First-principles data

DFT (PBEsol) gives rhombohedral LiMoSO (space group R3m) a volume of 11.8 Å³/atom.
DFT (PBEsol) gives Pb2SnTiS6 (space group Amm2) (at 1 GPa) (remark: doubtful) an electron effective mass of 0.77 m_e.
rigid-ion Morse (force field) predicts that ScAlO3 (space group R32) (+2% uniaxial strain along [0001]) has a volume of 10.2 Å³/atom. In the lab, unstrained ScAlO3 (Pnma) shows a volume of 9.30 Å³/atom (293 K, diffraction).
MACE-MPA-0 (machine-learned potential) gives Au2HgSnSe4 (space group I-42m) a formation energy of -0.15 eV/atom.
DFT (PBEsol) gives 2H-ScCuO2 (space group P63/mmc) a volume of 12.5 Å³/atom. Experimentally, it has a volume of 12.79 Å³/atom (250 K, diffraction).
r²SCAN+D3(BJ) gives InSb-I a Vickers hardness (empirical estimate) of 3.459 GPa, a longitudinal speed of sound in a polycrystal of 3.655 km/s, a transverse speed of sound in a polycrystal of 2.011 km/s and an elastic Debye temperature of 204.6 K. Measurements on it find a Knoop hardness of 2.2 GPa, a longitudinal speed of sound of 3.4 km/s, a transverse speed of sound of 1.91 km/s (293 K) and a Debye temperature of 200 K (zincblende, 0 K).
DFT (PBEsol) predicts that ZrTiGe2Si2 (space group C2) (+3% biaxial strain in the (001) plane) has a volume of 16.6 Å³/atom.
DFT (PBE) gives cubic Mg₃ZnO₄ (space group Pm-3m) (+0.8% biaxial strain in the (001) plane) (remark: without LO-TO splitting) a highest zone-center phonon of 513 cm-1.